Calculated properties

Hf6GaP2 in P-62m, #189 | r2SCAN meta-GGA | atomic volume: 18.5 A^3/atom
Ge(TeO3)2 in P21/c, #14 | r2SCAN meta-GGA | atomic volume: 15.3 A^3/atom; vs experiment: volume 14.81 Å³/atom (293 K, diffraction)
K2Zn3RuF12 in R-3m, #166 | r2SCAN meta-GGA | atomic volume: 15.6 A^3/atom
In2CrSe4 in Imma, #74 | r2SCAN+rVV10 | atomic volume: 25.0 A^3/atom
Rb3CrH6 in Fm-3m, #225 | r2SCAN meta-GGA | atomic volume: 17.2 A^3/atom
Sr6RhPd2 in P21/c, #14 | r2SCAN meta-GGA | atomic volume: 35.3 A^3/atom
RbK3Pa2Se6 in C2/m, #12 | r2SCAN+rVV10 | atomic volume: 32.0 A^3/atom
CsRb2YCl6 in P21/c | r2SCAN+rVV10 | atomic volume: 34.3 A^3/atom